crystal  system  functional  remark  result  experiment
amorphous In-Ga-Zn oxide (In:Ga:Zn = 5:1:6)  In atom (bonded to 6 O; 2.24 Å from the defect) at interstitial H (charge -1; as a hydroxyl; nearest metals In at 2.2 Å, Zn at 2.4 Å, Zn at 2.5 Å, In at 2.5 Å and In at 2.9 Å)  r2SCAN  not checked against measurements; a learned potential made the glass; metals trap two of the electrons, and in HSE06 such forms are almost never as stable as charge +1; includes a lasting rearrangement of the glass; without the cell's charged background, about 0.2 eV higher per unit of positive charge; with the core hole its sign may differ  In 1s binding energy shift in the initial-state approximation, relative to the In mean in the pristine film 0.01 eV; initial-state ΔBE(In 1s) vs. the same atom without the defect 0.42 eV  -
bare amorphous HfO2  HfCl4 adsorbed, 1.19 nm² cell  transition-state theory on rev-vdW-DF2//r2SCAN+rVV10  this method missed its lab check on desorption; one patch of a glass that a learned potential made; the adsorbed molecule has a nearly broken bond  kB T² d ln k_des/dT for molecular desorption at 250 °C 3.07 eV; log10(k_des/s⁻¹) for molecular desorption at 150 °C -19.3; log10(k_des/s⁻¹) for molecular desorption at 250 °C -12.3; log10(k_des/s⁻¹) for molecular desorption at 350 °C -7.6; log10(k_des/s⁻¹) for molecular desorption at 450 °C -4.2  -
Si(110), with one H on each top Si atom  reaction Si-H* + BuSH → Si-SBu* + H2 (BuSH = butanethiol), 1.25 nm² cell  r2SCAN+rVV10  -  H-H separation at the saddle point (bond formed in the reaction) 1.07 angstrom; dTS(S–Si) of the bond formed in the reaction 2.53 angstrom; dTS(Si–H) of the bond cleaved in the reaction 1.72 angstrom; dTS(S–H) of the bond cleaved in the reaction 1.57 angstrom; lower limit of the transition-state imaginary frequency 1150 cm-1; zero-point energy correction to the transition-state energy relative to the separated reactants -0.07 eV  -
one Ni atom on free-standing graphene with a divacancy  -  r2SCAN+rVV10  this method missed its lab check  binding energy at the most stable site, relative to the free atom (positive = bound) 6.50 eV; relative energy of the deepest site (zero: Ni atom in its bulk) -1.66 eV; energy change from an adatom on the pristine sheet to the most stable site -5.31 eV  -
hydrogenated amorphous silicon carbon nitride (SiCN:H) with 39 at.% H (model composition Si₃₆N₂₂C₂₈H₅₄)  reaction Si-H + NH3 → Si-NH2 + H2 of one molecule with one Si-H bond, for one typical Si–H bond of length 1.47 Å, with Si bound to 1 H and 3 N and the departing H bound to 1 Si  r2SCAN on r2SCAN+rVV10 geometries  barely checked against measurements; the glass is a bond-switching model; probably about 0.2 eV too low, to judge by coupled cluster on molecules  ETS (vs. free gas + empty glass) 1.96 eV; transition-state energy above the molecule's lowest state beside the bond 2.22 eV  -
CsCl-type ScCu  -  PBEsol  -  cell length a 3.209 angstrom  a = 3.257 Å (experimental lattice constant quoted from earlier work)
In-Ga-Zn oxide (amorphous, 4:2:3 metal atomic ratio)  O atom (bonded to 1 In, 1 Ga and 1 Zn; 3.80 Å from the defect) at interstitial H (charge -1; as H on metal; nearest metals In at 2.0 Å, In at 2.0 Å, In at 2.3 Å, Zn at 3.0 Å and Zn at 3.0 Å)  r2SCAN  not checked against measurements; a learned potential made the glass; usually not the lowest form at this charge; includes a lasting rearrangement of the glass; without the cell's charged background, about 0.2 eV higher per unit of positive charge; with the core hole its sign may differ  O 1s binding energy shift in the initial-state approximation, relative to the O mean in the pristine film -0.21 eV; initial-state ΔBE(O 1s) vs. the same atom without the defect -0.12 eV  -
t-ZrO₂ (space group P42/nmc) with 3.12% Ca on cation sites, 1.56% compensating V_O and 1.56% uncompensated V_O, each per O site  fully relaxed Zr₃₁CaO₆₂ supercell, one special quasi-random structure  LDA  not checked against measurements  orientationally averaged ε∞ 5.86  -
polar o-phase (Pca21) HfO₂ (001) film with 6 layers of metal ions and vacuum on both sides  polar direction c, 1×2 lateral cell, positive face capped with 2 OH⁻ and negative face with 2 H⁺, 1 Be atoms on the Hf sublattice and 1 vacant O site per 52 Å² cell, dopants confined to the outermost cation layer of the negative-polarity face  LDA on r2SCAN+rVV10 geometries  not checked against measurements; includes a lasting rearrangement of the host  solution energy (taking up wurtzite BeO and giving off monoclinic HfO2) 0.149 eV per Be  -
gas-phase negative ion formation via e⁻ + CHClBrI → CHBrI⁻ + Cl  -  r2SCAN-D4//ωB97X-D3(BJ)  not checked against measurements  thermochemical threshold Eth(0 K) 1.30 eV  -
normal spinel magnesium aluminum oxide  As_{Mg} defect  G0W0 from r2SCAN + r2SCAN relaxation energies  an unsure finite-size correction; the host's gap may be too narrow; not converged with the cell's size; not checked against measurements  E(3+/+) - E_VBM 3.61 eV  -
wurtzite AlN with Ca on 8.33% of the cation sites and Si on 8.33% of the cation sites  stress-free, one quasi-random Al40Ca4Si4N48 cell, single domain  LDA  not checked against measurements  elastic modulus C11 347 GPa; elastic modulus C12 136 GPa; elastic modulus C13 116 GPa; elastic modulus C33 321 GPa; elastic modulus C44 99 GPa  -